Calculated properties

Cs2TiBr4Cl2 [I4/mmm, #139]; DFT-r2SCAN; lattice parameter along the a axis 7.540 Å; lattice parameter c 10.73 Å; ρ 3.834 g cm⁻³; mean nearest-neighbour distance 2.747 Å; avg. NN distance (Cl) 2.344 Å
Co2Fe3 [C2/m, #12], +1.2% isotropic strain within the (001) plane; DFT-r2SCAN; lattice parameter along the a axis 11.84 Å; cell length b 4.055 Å; lattice parameter c 2.447 Å; ρ 8.159 g cm⁻³; mean nearest-neighbour distance 2.447 Å; shortest Fe nearest-neighbour distance 2.447 Å
CrB-type yttrium monosilicide; DFT-r2SCAN; lattice parameter along the a axis 4.285 Å; cell length b 10.57 Å; lattice parameter c 3.836 Å; ρ 4.472 g cm⁻³; mean nearest-neighbour distance 2.726 Å; vs experiment: a = 4.251, b = 10.526, c = 3.826 Å (on the paper's own axes), density = 4.515 g/cm³ (X-ray)
LiGe2H3O5 [P1, #1]; DFT-r2SCAN; lattice parameter along the a axis 2.994 Å; lattice parameter c 7.414 Å; ρ 2.826 g cm⁻³; mean nearest-neighbour distance 1.374 Å
Sc6AgAuIn4 [I4/mmm, #139]; DFT-r2SCAN (remark: doubtful: the k-mesh, or the interpolation on it, may be too coarse); lattice parameter along the a axis 4.756 Å; lattice parameter c 22.78 Å
Föppl-structure dilithium peroxide, uniaxial strain ε = -0.5% along [11-20]; DFT-r2SCAN; lattice parameter along the a axis 3.106 Å; lattice parameter c 7.583 Å; ρ 2.414 g cm⁻³; mean nearest-neighbour distance 1.782 Å; shortest O nearest-neighbour distance 1.538 Å; first-shell O bond distance (max.) 1.538 Å; vs experiment: unstrained LiO (P63/mmc): density = 2.31 g/cm³; unstrained LiO (P63/mmc): a = 3.164, c = 7.724 Å (diffraction)
gadolinium orthotantalate [P2/c, #13], +2% isotropic strain within the (001) plane; DFT-PBEsol; lattice parameter along the a axis 5.252 Å; cell length b 5.583 Å; lattice parameter c 5.258 Å; ρ 8.730 g cm⁻³; mean nearest-neighbour distance 1.987 Å; shortest Gd nearest-neighbour distance 2.294 Å; vs experiment: GdTaO4 (P2/c): a = 5.17 Å (on the paper's own axes)
Cd3Zn2Te5 [R3m], -1.5% uniaxial strain along [11-20]; DFT-HSE06; lattice parameter along the a axis 4.519 Å; lattice parameter c 55.83 Å; ρ 5.639 g cm⁻³; mean nearest-neighbour distance 2.738 Å; shortest Te nearest-neighbour distance 2.660 Å; first-shell Te bond distance (max.) 2.832 Å
Cs6OTe2 [Fm-3m, #225]; DFT-HSE06; lattice parameter along the a axis 11.64 Å; ρ 4.497 g cm⁻³; mean nearest-neighbour distance 3.084 Å
Nb4Rh [I4/m, #87]; DFT-r2SCAN; lattice parameter along the a axis 7.183 Å; lattice parameter c 3.317 Å; ρ 9.208 g cm⁻³; mean nearest-neighbour distance 2.796 Å
BaSrFe2O6 [Fm-3m]; DFT-PBEsol; lattice parameter along the a axis 7.677 Å; ρ 6.351 g cm⁻³; mean nearest-neighbour distance 2.078 Å
wurtzite cadmium(II) selenide [P63mc, #186]; DFT-r2SCAN; lattice parameter along the a axis 4.340 Å; lattice parameter c 7.079 Å; ρ 5.505 g cm⁻³; mean nearest-neighbour distance 2.655 Å; mean separation ⟨d⟩ between selenium and its 4 closest neighbors 2.657 Å; vs experiment: a = 6.05 Å, density = 5684 kg/m³, or 5.684 g/cm³ (hexagonal 6mm)
CdSiN2 [I-42d, #122], at 10 GPa; DFT-r2SCAN; lattice parameter along the a axis 4.742 Å; lattice parameter c 7.982 Å; ρ 6.236 g cm⁻³; mean nearest-neighbour distance 1.853 Å; shortest N nearest-neighbour distance 1.724 Å; first-shell N bond distance (max.) 1.724 Å
Ta8AlGaGe2 [P422, #89], -1.2% isotropic strain within the (001) plane; DFT-r2SCAN; lattice parameter along the a axis 6.195 Å; lattice parameter c 5.179 Å; ρ 14.12 g cm⁻³; mean nearest-neighbour distance 2.635 Å; shortest Ta nearest-neighbour distance 2.658 Å; first-shell Ta bond distance (max.) 3.313 Å
alpha-aluminum trifluoride [R-3c, #167]; DFT-PBEsol; lattice parameter along the a axis 4.946 Å; lattice parameter c 12.51 Å; ρ 3.157 g cm⁻³; mean nearest-neighbour distance 1.808 Å; mean separation ⟨d⟩ between aluminum and its 6 closest neighbors 1.808 Å; vs experiment: a = 4.92 Å (hexagonal), density = 3.07 g/cm³ (288 to 298 K)
RbK5P2 [P3m1, #156]; DFT-r2SCAN; lattice parameter along the a axis 5.700 Å; lattice parameter c 10.19 Å; ρ 1.985 g cm⁻³; mean nearest-neighbour distance 3.331 Å
Ga5Al3N7P [P3m1]; DFT-r2SCAN; lattice parameter along the a axis 3.227 Å; lattice parameter c 21.29 Å; ρ 4.830 g cm⁻³; mean nearest-neighbour distance 1.946 Å
cotunnite-type lead dibromide, at 4 GPa; DFT-r2SCAN; lattice parameter along the a axis 7.729 Å; cell length b 4.645 Å; lattice parameter c 9.302 Å; ρ 7.300 g cm⁻³; mean nearest-neighbour distance 2.997 Å; shortest Pb nearest-neighbour distance 2.990 Å; vs experiment: PbBr2 (Pnma): a = 8.059, b = 4.732, c = 9.54 Å (diffraction, on the paper's own axes); PbBr2 (Pnma) at ambient pressure: density = 6.7 g/cm³
LaH2I [R-3m, #166]; r²SCAN+D3(BJ); lattice parameter along the a axis 4.103 Å; lattice parameter c 34.16 Å; ρ 5.358 g cm⁻³; mean nearest-neighbour distance 2.605 Å
SnSi3 [Imm2]; DFT-r2SCAN; lattice parameter along the a axis 4.026 Å; cell length b 13.29 Å; lattice parameter c 6.994 Å; ρ 3.603 g cm⁻³; mean nearest-neighbour distance 2.419 Å; mean separation ⟨d⟩ between silicon and its 4 closest neighbors 2.445 Å
LaN2 [I4/mmm, #139]; DFT-r2SCAN; lattice parameter along the a axis 3.730 Å; lattice parameter c 6.237 Å; ρ 6.390 g cm⁻³; mean nearest-neighbour distance 1.694 Å
HfV2WO10 [P4, #75]; DFT-HSE06; lattice parameter along the a axis 6.842 Å; lattice parameter c 4.020 Å; ρ 5.509 g cm⁻³; mean nearest-neighbour distance 1.736 Å
TaV2MoS6 [R3, #146], at 5 GPa; DFT-r2SCAN; lattice parameter along the a axis 5.678 Å; lattice parameter c 17.21 Å; ρ 5.923 g cm⁻³; mean nearest-neighbour distance 2.340 Å; average distance from the S site to its 4 nearest neighbors 2.385 Å
KLiPdCl6 [P312], -2.4% biaxial strain in the (11-20) plane; DFT-r2SCAN; lattice parameter along the a axis 6.250 Å; lattice parameter c 6.777 Å; ρ 2.586 g cm⁻³; mean nearest-neighbour distance 2.431 Å; shortest Cl nearest-neighbour distance 2.328 Å; first-shell Cl bond distance (max.) 2.559 Å